Simulation summary

ordered GaTe0.25Se0.75 [No. 156] was studied in LDA, where its calculated highest occupied to lowest unoccupied eigenvalue gap equals 0.118 eV.
A Sn_As center (site 1 of 3) in ordered GaP0.25As0.75 [No. 160] (substituted fraction x = 1/12) was studied in revPBE (remark: doubtful: the moment doesn't fit the electron count, so bands are partly filled on this k-mesh), where its calculated highest occupied to lowest unoccupied eigenvalue gap equals 0.000 eV.
A Cu_i^{0} center in B4 MgO (O-rich case, periodic cell with 36 atoms) was studied in PBEsol, where its energy of formation equals 5.1 eV.
The (10-10) surface of PbCdTe2 [R-3m] (7.8 Å film) was studied in HSE06, where its calculated bandgap equals 1.4 eV.
Within RPBE+D3, the (110) surface plane of Au-Li-Ga compound AuLiGa [No. 216] (6.4 Å thin film) (remark: doubtful) is found to have a DOS within ~0.2 eV of E_F of 0.360 states/eV per atom.
Within PBE+D3(BJ), Pd2TiTe4Se2 [No. 156] is found to have a DOS within ~0.2 eV of E_F of 0.523 states/eV per atom.
Within r2SCAN, rock-salt GaN [Fm-3m] is found to have a V/N of 9 Å3/atom. Experimentally, GaN (P63mc) has a volume of 11.52 Å³/atom (diffraction).
Na3P (sodium phosphide) [No. 71] was studied in PBE0@PBE, where its calculated bandgap equals 1.9 eV.
Within HSE06@PBE, the Sn2F3I(110) surface [No. 63] (4.1 Å thin film) is found to have a calculated bandgap of 3.6 eV.
Within PET-OMat-S+D3(BJ) (machine-learned potential), As4S3Se3 [Cm] (remark: without LO-TO splitting) is found to have a highest Γ-point phonon frequency of 329 cm-1.
The (0001) surface of corundum-type In2O3 [R-3c] (7.2 Å film) was studied in PBEsol+D3(BJ), where its calculated bandgap equals 1.7 eV. Measurements on bulk In2O3 (corundum (α), R-3c) find an optical gap of 3.7 eV.
Within PW91, the (11-20) surface plane of Co-Cu compound CoCu [No. 187] (8.6 Å thin film) is found to have a magnetic moment per atom of 0.8 μB/atom.
A Te_Cl center in B1 CsCl (substituted fraction x = 1/16) was studied in PBEsol, where its lattice parameter along the a axis equals 6.941 Å, its ⟨d⟩ from the doped site to its 6 NNs equals 3.637 Å and its relative change in volume per atom equals 2.333 %.
Within r²SCAN+D3(BJ)-ATM, the rutile GeO2(110) surface [No. 136] (6.3 Å thin film) is found to have an E_vac − E_VBM of 8.5 eV.
Within PBEsol, a 2D slab of PtS2 (platinum sulfide) [No. 164] (number of layers: 2) is found to have a conduction band minimum below the vacuum level of 4.6 eV.
Within LDA, a (110)-cut slab of HfC (hafnium carbide) (around 10 angstroms thick, outermost carbon swapped out for nitrogen) is found to have a vacuum work function of 3.3 eV.
the cubic AlCs3F6(110) surface [No. 225] (6.5 Å thin film) was studied in r2SCAN, where its E_vac − E_VBM equals 6.6 eV.
The (110) surface plane of TaVC2 (tantalum vanadium carbide) [No. 123] (10.9 Å thin film) was studied in rVV10, where its DOS within ~0.2 eV of E_F equals 0.557 states/eV per atom.
Within PBEsol, K2O6BrCl [No. 160] is found to have a stiffness matrix element C44 of 12.42 GPa, a max. Γ phonon freq. (computed cell) of 922.4 cm-1, an energy relative to the composition-weighted average of KO3Br and KO3Cl in their R3m forms of 7.786 meV/atom, a ν_H of 0.230, a longitudinal wave speed c_L in a polycrystal of 3.307 km/s and a transverse sound velocity v_t of the polycrystalline aggregate of 1.959 km/s.
the Hf3CN2(010) surface [No. 71] (6.9 Å thin film) was studied in revPBE, where its vacuum work function equals 2.4 eV.
Within r2SCAN, K substituting for Ag in LiAgGa2Te4 [I-4] (1 in 4) is found to have a lattice parameter along the a axis of 6.519 Å, a unit-cell parameter c of 11.83 Å, a ⟨d⟩ from the doped site to its 4 NNs of 3.155 Å and a relative change in volume per atom of 3.738 %.
Within PBEsol, a (100)-cut slab of ordered Zr0.5Ti0.5O2 (around 8 angstroms thick, outermost oxygen swapped out for sulfur) is found to have a conduction band minimum below the vacuum level of 4.6 eV.
Within optB88-vdW, a neutral Zr vacancy in HfZr [P-6m2] (36-atom cell, Hf-rich) (remark: doubtful: it includes the strain energy of another functional's geometry) is found to have an energy of formation of 2.1 eV.
Within PBEsol, a Vac_Bi^{0} center in Na-Bi compound NaBi3 [No. 194] (24 atoms/cell) is found to have a DOS within ~0.4 eV of E_F of 0.456 states/eV per atom.
Within AM05, B1 MgSe is found to have a max. Γ phonon freq. (computed cell) of 236.2 cm-1.
Within PBE, Bi substituting for Te (site 2 of 3) in a sheet of Sb4Se3Te3 (16.7% Bi) (remark: doubtful: the moment doesn't fit the electron count, so bands are partly filled on this k-mesh) is found to have a net spin magnetisation per cell of 0.773 Bohr magnetons and a largest single-site spin moment (m_max) of 0.084 Bohr magnetons.
Within r2SCAN, the (010) surface plane of Co-Al compound CoAl6 [No. 71] (7.5 Å thin film) is found to have a DOS within ~0.2 eV of E_F of 0.474 states/eV per atom.
Within PET-MAD-S 1.6 (machine-learned potential), In4Al2As5N [Cm] is found to have a transverse sound velocity v_t of the polycrystalline aggregate of 2.414 km/s and a Debye temperature (elastic) of 278.9 K.
Within PBE, AgCuBr2 (silver copper bromide) [No. 160] is found to have a hole effective mass m_h* harmonically averaged over directions of 0.515 m₀, a Voigt–Reuss–Hill shear modulus of 4.79 GPa, an E_Hill of 13.71 GPa, a stiffness matrix element C11 of 38.71 GPa and a stiffness matrix element C12 of 27.00 GPa.
Within r²SCAN+D3(BJ), an I_Se center in Al2MgS2Se2 [No. 166] (ε_biaxial = -2.4%, strain plane (0001) in the ordered-cell basis, I doping level 12.5%) (remark: doubtful) is found to have a calculated maximum gap around the Fermi energy of 0.390 eV.
B20 AlPt [No. 198] was studied in r2SCAN (remark: doubtful), where its DOS within ~0.4 eV of E_F equals 0.163 states/eV per atom.
A 2D slab of Nb4SeSTe6 was studied in r2SCAN, where its DOS within ~0.4 eV of E_F equals 0.632 states/eV per atom.